First-principles data

Task: estimate the hybrid DFT (HSE06) result for neutral Ca on the As site (Ca_{As}) in Ca3AsP2 [P-62m] (pure-element reservoirs, 36-atom supercell) (remark: doubtful: it includes the strain energy of another functional's geometry).
Answer: ΔEf 4.82 eV

Task: estimate the DFT (PBEsol) result for an As-for-P substitution (As_{P}) in rock-salt InP (substituted fraction x = 1/27).
Answer: ΔE_sub -0.04 eV

Q: What does WC give for Cl substituting for P in wurtzite GaP [P63mc] (1 in 18)?
A: The computed largest gap near EF is 0.904 eV and the computed electronic gap between occupied and empty levels is 0.000 eV.
When GaP (P63mc) is measured, the band gap is 2.19 eV (nanostructure, film, 10 K, photoluminescence excitation).

Task: estimate the DFT (r2SCAN) result for the (110) surface of half-Heusler TiNiGe [F-43m] (7.9 Å film).
Answer: specific surface energy 2.40 J/m2

Q: What does hybrid DFT (HSE06) give for Sn substituting for Ga in Sc4Rh2PtGa [R-3m] (1 in 4)?
A: The average DOS within approximately ±0.4 eV of the Fermi level is 0.382 states/eV per atom.

Q: What does r2SCAN+rVV10 give for CrRu5Al4 [P4/mmm]?
A: The average DOS within approximately ±0.2 eV of the Fermi level is 0.678 states/eV per atom, the spin polarization near EF is 19.10 % and the highest spin moment of any atom is 1.899 μB.

Q: What does DFT (r2SCAN) give for the (010) surface of Co2PtNi3 [Amm2] (7.7 Å film)?
A: The magnetic moment is 1.12 Bohr magnetons per atom.

Task: estimate the DFT (r2SCAN) result for a (100) slab of SrO2 [Cmcm] (5.2-Å-thick slab).
Answer: E_vac − E_CBM 1.19 eV